Calculated properties

With r2SCAN+U, we obtain for Fe3CoO6 in No. 5 a magnetic moment of 0.0 Bohr magnetons per atom. Calculations on MnO in No. 136 with r2SCAN+U yield an E_f of -1.9 eV atom⁻¹. In the lab, MnO (Fm-3m) shows a formation enthalpy of -385.2 kJ/mol (powder, tabulated thermochemical value). With r2SCAN+U, we obtain for MnCsCl3 in No. 166 a magnetic moment of 0.0 Bohr magnetons per atom. With r²SCAN, we obtain for BeMn in No. 221 an E_f of -0.1 eV atom⁻¹. Calculations on CoSrO2 in No. 129 with r²SCAN yield a magnetic moment of 0.0 Bohr magnetons per atom. With r²SCAN, we obtain for AlOF in No. 123 a D_calc of 3.91 g/cm3 and an atomization energy per atom of 5.84 eV atom⁻¹. With r²SCAN, we obtain for Ni3Mn2Ge in No. 129 a lattice mismatch strain on Si(001) (best symmetry-preserving match) of 1.9 %, a minimum matching area on Si(001) within 2% lattice mismatch of 15 Å², a lattice mismatch strain with Si(001) for the best simple match that retains symmetry of 1.9 % and a misfit strain for the best simple lattice match to Si(001) of 1.9 %. Calculations on B2 CoZr with PBEsol (remark: the magnetic order is undecided) yield a magnetic moment of 0.1 Bohr magnetons per atom.